DFT results

As measured, WSe2 (P-6m2) has an optical gap of 1.74 eV (film, 1 layer, 0 K, photoluminescence of the neutral exciton). According to HSE06+D3, WSe<sub>2</sub> (tungsten(IV) selenide) (#187) (at 2 GPa) has a calculated E<sub>g</sub> of 1.76 eV. According to HSE06, MnIr8 (I4/mmm) has a calculated E<sub>g</sub> of 0.00 eV. According to WC, Be6CdHgSe8 (F-43m) has a calculated E<sub>g</sub> of 1.77 eV. According to vdW-DF, CaCoIn<sub>2</sub> intermetallic (#63) (with the lattice vectors of CaIrIn<sub>2</sub>) has a calculated E<sub>g</sub> of 0.00 eV. According to HSE06+D3, SiH<sub>2</sub>Br<sub>2</sub> (#15) (at 6 GPa) has a calculated E<sub>g</sub> of 5.67 eV. At the PBEsol level, Fe<sub>2</sub>CoNi<sub>5</sub> intermetallic (#47) (uniaxially strained by +2.4% along [001], zero transverse strain) shows a calculated E<sub>g</sub> of 0.00 eV. According to HISS, CoCuAuNi<sub>2</sub> intermetallic (#99) (biaxially strained by -0.8% in the (001) plane) has a calculated E<sub>g</sub> of 0.00 eV. According to B3PW91, the gadolinium thallium selenide GdTlSe<sub>2</sub> (#166) has a calculated E<sub>g</sub> of 1.86 eV. At the HSE12 level, C5N4 (R3c) (+2% biaxial strain in the (11-20) plane) shows a calculated E<sub>g</sub> of 8.19 eV. In the lab, ZnTe (cubic, F-43m) at ambient pressure shows a band gap of 2.28 eV (300 K, direct). According to HSE06, ZnTe (P6422) (at 2 GPa) has a calculated E<sub>g</sub> of 1.48 eV. At the SCAN0 level, Na2Zn2AsP (P-4m2) shows a calculated E<sub>g</sub> of 1.97 eV. When Ga2S3 (α) at ambient pressure is measured, the band gap is 3.42 eV (77 K, transmission and reflectivity). According to MS-B86bl, Ga<sub>2</sub>S<sub>3</sub> (digallium trisulfide) (#166) (at 3 GPa) has a calculated E<sub>g</sub> of 0.16 eV. According to r2SCAN+D3(BJ), AlPbTe3 (P-31m) has a calculated E<sub>g</sub> of 0.00 eV. According to r²SCAN, Ag2NiRhAl2 (P4mm) (at 5 GPa) has a calculated E<sub>g</sub> of 0.00 eV. According to WC, Ca2BiTaO6 (Fm-3m) has a calculated E<sub>g</sub> of 1.81 eV. According to MS1, ZnV2O4 (R3m) (spins ferromagnetic) has a calculated E<sub>g</sub> of 0.00 eV. At the PBEsol level, RuTa<sub>3</sub> intermetallic (#11) (remark: doubtful: it relaxed to a cell whose proportions differ from the given one's by over 8%) shows a calculated E<sub>g</sub> of 0.00 eV. At the r2SCAN-L level, Ta<sub>3</sub>Pt<sub>3</sub>Cu<sub>4</sub> intermetallic (#156) (with the lattice vectors of Ta<sub>3</sub>Co<sub>3</sub>Cu<sub>4</sub>) shows a calculated E<sub>g</sub> of 0.00 eV. According to PBEsol+U, spinel-type lithium orthomolybdate has a calculated E<sub>g</sub> of 4.24 eV. According to TASK, In<sub>2</sub>Al<sub>4</sub>As<sub>5</sub>Sb (#156) (biaxially strained by -0.5% in the (0001) plane) has a calculated E<sub>g</sub> of 1.70 eV. At the HSE06 level, Bi<sub>2</sub>TeO<sub>6</sub> (#64) (uniaxially strained by +2% along [010], zero transverse strain) shows a calculated E<sub>g</sub> of 2.75 eV. According to WC, K2AlF6 (P-3m1) (at 15 GPa) has a calculated E<sub>g</sub> of 0.00 eV. According to HSE06, ordered PbZnS<sub>1.5</sub>Se<sub>0.5</sub> (#160) has a calculated E<sub>g</sub> of 0.52 eV. According to PBEsol+DMFT, Co<sub>2</sub>NiIn<sub>3</sub> intermetallic (#139) (I4/mmm chemical order, 67% hetero-pairs) has a calculated E<sub>g</sub> of 0.00 eV. Experimentally, unstrained ScGe2 (Cmcm) has a band gap of 0 eV (a metal, no gap). At the HSE06 level, ScGe<sub>2</sub> (scandium digermanide) (#63) (biaxially strained by -2.4% in the (001) plane, cell otherwise fixed) shows a calculated E<sub>g</sub> of 0.00 eV. According to GLLB-SC, SeOCl2 (P21/m) has a calculated E<sub>g</sub> of 5.22 eV. According to HSE06+D3, C<sub>7</sub>H<sub>8</sub>N<sub>4</sub>S (#4) (at 1 GPa) has a calculated E<sub>g</sub> of 3.49 eV. At the HSE06 level, MoNi<sub>4</sub>Cu intermetallic (#97) shows a calculated E<sub>g</sub> of 0.00 eV. At the HSE06 level, ordered Sb<sub>2</sub>S<sub>0.5</sub>Se<sub>2.5</sub> (#12) (biaxially strained by -2.4% in the (001) plane) shows a calculated E<sub>g</sub> of 0.00 eV. According to r²SCAN, LiLa2TaO6 (P21/c) (at 6 GPa) has a calculated E<sub>g</sub> of 4.42 eV. At the evGW0@r2SCAN level, SnC<sub>2</sub>N<sub>2</sub>Se<sub>2</sub> (#2) (at 1 GPa) shows a calculated E<sub>g</sub> of 3.51 eV. According to PBEsol, the tantalum zinc nitride Ta<sub>3</sub>ZnN (#63) (at 6 GPa) has a calculated E<sub>g</sub> of 0.00 eV.